Simulation summary

Crystal & Symmetry & System & Method & Remark & Result & experimental value \\
\hline
Zr4Nb2Fe3Zn3 & C2/m & - & PBEsol & - & electronic DOS in a window of about ±0.4 eV centered on the Fermi energy 0.751 states/eV per atom; spin polarisation of the electronic states near the Fermi level 23.70 %; highest spin moment of any atom 1.077 μB & - \\
TaMnCoGa & F-43m & Fe_Co, 1/8 substitution & GAM & doubtful: it includes the strain energy of another functional's geometry & substitution energy 0.4 eV & - \\
ScHfPtPd & F-43m & neutral Sc-on-Hf antisite, 32-atom cell & PBEsol & - & electronic DOS in a window of about ±0.4 eV centered on the Fermi energy 0.803 states/eV per atom & - \\
VRuTe3 & R-3 & - & r2SCAN & - & net magnetization 0.4 Bohr magnetons per atom & - \\
(11-20)-oriented HfTaSi2C4 surface & P3m1 & 8.1 Å thick film & r²SCAN+SOC & doubtful: it includes the strain energy of another functional's geometry & γ_surf 1.7 J m⁻² & - \\
VFe4Pt5 & P4/mmm & - & HISS & - & calculated energy gap 0.0 eV & - \\
Pb3SnO & Pm-3m & - & r2SCAN & - & bulk modulus B_0 59 GPa & - \\
(11-20)-oriented La6Co2Ni surface & P-31m & 10.3 Å thick film & AM05 & doubtful: it includes the strain energy of another functional's geometry & γ_surf 1.1 J m⁻² & - \\
(1 0 0)-oriented CoPd3 surface & I4/mmm & 3.8 Å thick film & PBEsol & - & electronic DOS in a window of about ±0.2 eV centered on the Fermi energy 1.432 states/eV per atom; spin polarisation of the electronic states near the Fermi level -73.46 %; highest spin moment of any atom 2.226 μB & - \\
NbRhAs2 & Pnma & - & mBEEF & doubtful: it includes the strain energy of another functional's geometry & E_form -0.7 eV/atom & - \\
Nd2O2S & P-3m1 & (11-20) surface, 3.9 Å film & r2SCAN & - & calculated energy gap 1.7 eV & bulk Nd2O2S (P-3m1): optical gap 4.28 eV (at an unstated temperature) \\
(1 1 0)-oriented V3Rh7 surface & C2/m & 14.5 Å thick film & PBEsol & - & workfunction 4.8 eV & - \\
La2AuGe & P4/mmm & Pt substituting for Au, 1 in 8 & PBEsol & - & lattice parameter a 3.629 Å; unit cell dimension c 7.654 Å; avg. dopant–NN distance (8 neighbors) 3.126 Å; change in cell volume per atom -0.481 % & - \\
Si3C & Cmcm & - & HSE06 & - & calculated energy gap 0.0 eV & - \\
beta-Sr2SiO4 & P21/c & - & PBEsol & - & E_form -3.1 eV/atom & formation enthalpy -2329 kJ/mol (monoclinic) \\
Cr3GaN & R-3m & Si_Ga, 1/7 substitution & r²SCAN+SOC & - & electronic DOS in a window of about ±0.4 eV centered on the Fermi energy 0.910 states/eV per atom & - \\